Task: estimate the HSE06 result for ordered Sn0.25Si0.75O2 (#65) (Cmmm-ordered).
Answer: calculated energy gap 5.36 eV

Task: estimate the LDA result for Li2TaNbSe6 (P4/m).
Answer: calculated energy gap 0.00 eV

Q: What does HSE06@PBE give for ordered Hf0.75Zr0.25O2 (#111)?
A: The calculated energy gap is 6.41 eV.

Q: What does SCAN give for Ti2PN (P4/mmm) (at 6 GPa)?
A: The calculated energy gap is 0.00 eV.

Task: estimate the PBEsol result for ordered Ge0.25Si0.75O2 (#10) (-2.4% [100] uniaxial strain).
Answer: calculated energy gap 3.98 eV

Task: estimate the r2SCAN result for Re3B (Cmcm) (-2.4% uniaxial strain along [100]).
Answer: calculated energy gap 0.00 eV
Experiment gives unstrained Re3B (Cmcm) a band gap of 0 eV (a metal, no gap).

Q: What does PBE give for Ge3HfSn2S9 (#65)?
A: The calculated energy gap is 0.00 eV.

Q: What does mBJ give for GeO2 (#15)?
A: The calculated energy gap is 5.68 eV.
Measurements on GeO2 (rutile, P42/mnm) find a band gap of 4.68 eV (10 K, optical absorption).

Q: What does PBE0@PBE give for SiC (#156) (under 4.5 GPa pressure)?
A: The calculated energy gap is 3.29 eV.
As measured, SiC (phase not stated) at ambient pressure has a band gap of 3.2 eV.

Q: What does PBE0@PBE give for high cristobalite (SiO2) (under biaxial strain of -0.5% in the (111) plane)?
A: The calculated energy gap is 7.94 eV.
Measurements on unstrained SiO2 (quartz, P3121) find a band gap of 9.0 eV (approximate).

Q: What does PBE0@PBE give for YAlO3 (#167)?
A: The calculated energy gap is 7.78 eV.

Q: What does RPBE give for tausonite (SrTiO3)?
A: The calculated energy gap is 1.83 eV.
In experiments on SrTiO3 (Pm-3m), the band gap is 3.2 eV (298 K).

Task: estimate the rev-vdW-DF2 result for Ru3Ir (Pmm2) (+1.5% biaxial strain in the (010) plane).
Answer: calculated energy gap 0.00 eV

Task: estimate the r2SCAN result for Ti3Ni3SiGe2 (#189).
Answer: calculated energy gap 0.00 eV

Task: estimate the rev-vdW-DF2 result for InAuB2C2 (#164) (lattice parameters set to LiAuB2C2 values).
Answer: calculated energy gap 0.00 eV

Task: estimate the PBE result for TiSi2O6 (#21) (lattice parameters set to SnSi2O6 values).
Answer: calculated energy gap 4.00 eV

Task: estimate the PBE0@PBE result for SnSSe (#160).
Answer: calculated energy gap 1.84 eV
Experimentally, SnSSe (alloy, P-3m1) has a band gap of 1.59 eV (nanostructure, diffuse reflectance).

Q: What does PBE0@PBE give for K2SeO (#186) (-0.8% [0001] uniaxial strain)?
A: The calculated energy gap is 2.98 eV.

Q: What does B3PW91 give for fluorite-type BaCl2 (uniaxial strain ∥ [001]: +1.5%, transverse dimensions constant)?
A: The calculated energy gap is 7.21 eV.

Q: What does GW (G0W0 from LDA) give for ScCuS2 (P3m1)?
A: The calculated energy gap is 1.80 eV.
In experiments on it, the band gap is 2.05 eV (powder, diffuse reflection spectroscopy).

Q: What does PBEsol give for VTiGe2 (#38) (lattice parameters set to HfTiGe2 values)?
A: The calculated energy gap is 0.00 eV.

Q: What does HSE06@PBE give for ordered Ge0.3Si0.7 (#44) (under biaxial strain of -1.5% in the (001) plane)?
A: The calculated energy gap is 0.83 eV.
In experiments on Ge0.3Si0.7 (alloy, amorphous), the optical gap is 1.55 eV (film, hydrogenated (a-Si1-xGex:H), glow discharge).

Task: estimate the PBE0 result for CdTe (under biaxial strain of -2% in the (001) plane).
Answer: calculated energy gap 2.05 eV
Measurements on unstrained CdTe (F-43m) find a band gap of 1.4 eV (298 K, direct).

Task: estimate the revPBE result for LiAl (P4/mmm).
Answer: calculated energy gap 0.00 eV
Experimentally, LiAl (NaTl type, Fd-3m) has a band gap of 0 eV (metallic, no gap).